DFT results

Formula; Space group; Case; Theory; Remark; top zone-centre optical mode [1/cm]; experiment
Cd2Al3InSe8; C2; -; PET-MAD-S 1.6 (machine-learned potential); without LO-TO splitting; 383; -
NbRu2Al; P4/mmm; +6.75% shear strain between [110] and [001]; revPBE; without LO-TO splitting; 368; -
NaO; P-62m; -1.6% biaxial strain in the (11-20) plane; DFT-PBE; without LO-TO splitting; 840; unstrained NaO (P-62m): highest zone-centre phonon = 793 cm⁻¹ (powder, Raman spectroscopy)
NiSi2; Fm-3m; -; PET-OMat-S (machine-learned potential); without LO-TO splitting; 300; -
α-SnO; P4/nmm, no. 129; +1.2% biaxial strain in the (001) plane; r2SCAN+D3(BJ); without LO-TO splitting; 457; -
NiAg3; P4/mmm; -; EAM (force field); without LO-TO splitting; 207; -
Hf3S4Se2; P-3m1, no. 164; +2% biaxial strain in the (0001) plane, other dimensions held; PBE+D3(BJ); without LO-TO splitting; 313; -
Zn2SSe; P3m1; +1.5% biaxial strain in the (0001) plane, other dimensions held; DFT (LDA); without LO-TO splitting; 302; -
TiSi; Cmmm, no. 65; +2.4% biaxial strain in the (100) plane; DFT-PBE; without LO-TO splitting; 330; -
Mn2BaO3; Cmmm, no. 65; -; CHGNet 0.3.0 (machine-learned potential); "doubtful: it relaxed to a cell whose proportions differ from the given one's by over 8%; without LO-TO splitting"; 402; -
L10 PtFe; -; -1.6% biaxial strain in the (001) plane; DFT-PBE; without LO-TO splitting; 230; -
Al2AgCo2; R-3m, no. 166; -; PET-OMat-S (machine-learned potential); without LO-TO splitting; 297; -
GaScGeSiO7; P1, no. 1; -1% biaxial strain in the (001) plane; DFT-PBEsol; without LO-TO splitting; 1045; -
WMo2N3; P-6m2, no. 187; -; PET-OMat-S (machine-learned potential); without LO-TO splitting; 515; -
wurtzite GaAs; P6_3mc, no. 186; -1.5% biaxial strain in the (0001) plane; GFN1-xTB (tight binding); without LO-TO splitting; 229; GaAs (P63mc): highest zone-centre phonon = 267 cm⁻¹ (nanostructure, Raman scattering at room temperature)
Au7Pt; Fm-3m, no. 225; -; DFT (LDA); without LO-TO splitting; 186; -